Computed values

* Li4Mg2SiSn (No. 35), uniaxially strained by +2% along [001]: MACE-MPA-0 (machine-learned potential) mean atomic volume 17.7 A^3/atom
* ordered In0.5Ga0.5Se (No. 187), +1.6% biaxial (0001) strain at constant perpendicular cell length: r2SCAN+D3(BJ) electron effective mass 0.12 m_0
* Ni (nickel): DFT-PBE electronic DOS in a window of about ±0.2 eV centered on the Fermi energy 1.695 states/eV per atom, average Fermi velocity 2.777 10⁵ m/s, spin polarization near the Fermi level -79.80 %, shear modulus (VRH average) 92.83 GPa, VRH Young's modulus 240.4 GPa, stiffness matrix element C11 273.4 GPa [experiment: shear modulus 77 GPa, Young's modulus 214 GPa (293 K), C11 244 GPa (fcc, single crystal)]
* antiperovskite Ca3PbO: DFT-PBEsol shear modulus (VRH average) 48.01 GPa, VRH Young's modulus 112.5 GPa, stiffness matrix element C11 112.8 GPa, stiffness matrix element C12 29.25 GPa, stiffness matrix element C44 52.67 GPa, polycrystalline Poisson's ratio ν (Hill average) 0.172
* Ti2Sn2S7Se (No. 156), uniaxially strained by -1.6% along [1-100]: PBE+D3(BJ) computed bandgap 0.00 eV
* TaReS3Se (No. 156): PBE+D3(BJ) mean atomic volume 18.5 A^3/atom
* CdSn2O3 (No. 12), uniaxially strained by +2.4% along [010]: r2SCAN+D3(BJ)-ATM mean atomic volume 17.7 A^3/atom
* AuCuNiSn (No. 216): DFT-PBEsol electronic DOS in a window of about ±0.2 eV centered on the Fermi energy 0.466 states/eV per atom, average Fermi velocity 7.080 10⁵ m/s
* ordered Ge0.125Si0.875 (No. 8), initial structure: P1: DFT-PBEsol cell parameter a 12.82 Å, b lattice parameter 3.872 Å, c lattice constant 6.692 Å, calculated density 2.734 g/cm3, average nearest-neighbour interatomic distance 2.358 Å, lattice angle β of the conventional cell 100.1 °
* NaCoCl3 (No. 63), -0.8% equibiaxial strain in (001): DFT-PBEsol maximum first-shell Na–neighbour separation r_max 3.076 Å
* anti-CdCl2-type cesium monoxide: WC computed bandgap 0.99 eV [experiment: band gap 2.0 eV (approximate)]
* ordered Sn0.5Ge0.5C2 (No. 156): HSE03 computed bandgap 0.54 eV
* MoSiC2 (P3m1): PET-MAD-S 1.6 (machine-learned potential) bulk modulus B_0 218 GPa
* MoN (molybdenum mononitride) (No. 194): DFT-PBEsol electronic DOS in a window of about ±0.2 eV centered on the Fermi energy 0.375 states/eV per atom, ΔE relative to the WC-type structure -89.78 meV/atom
* W2MoO9 (Cmmm): DFT-PBE (remark: doubtful: the gap is so narrow that the bands may be inverted) reciprocal of the direction-averaged inverse hole effective mass 1.914 m_0
* W3VS8 (No. 44), uniaxially strained by +0.5% along [100]: PBE+D3(BJ) maximum first-shell W–neighbour separation r_max 2.409 Å, average transverse strain -0.082 %
* MgZn5O6 (R3): DFT-r2SCAN computed E_g^dir 1.652 eV
* Hf2Ni2GeSi3 (No. 6): LAK electronic DOS in a window of about ±0.2 eV centered on the Fermi energy 0.471 states/eV per atom
* CaMg4Y (No. 187), +0.8% equibiaxial strain in (0001): WC mean atomic volume 26.5 A^3/atom
* SnNbGe2 (No. 25): MACE-MPA-0 (machine-learned potential) (remark: doubtful: it relaxed to a cell whose proportions differ from the given one's by over 8%) mean atomic volume 24.0 A^3/atom
* Ba2PbSnO6 (No. 123), +1% biaxial (001) strain at constant perpendicular cell length: DFT-r2SCAN computed bandgap 0.00 eV
* AgPbAlAs2 (No. 47): DFT (LDA) computed bandgap 0.00 eV
* GdS (Fm-3m): DFT-PBEsol cell parameter a 5.521 Å, calculated density 7.472 g/cm3, average nearest-neighbour interatomic distance 2.761 Å, shortest Gd–neighbor distance in the first coordination shell 2.761 Å, maximum first-shell Gd–neighbour separation r_max 2.761 Å [experiment: a = 5.56 Å, density 7.26 g/cm³ (cubic)]
* Y2ScInN4 (No. 160), -4.5% equibiaxial strain in (0001): PET-OMat-S (machine-learned potential) mean atomic volume 12.6 A^3/atom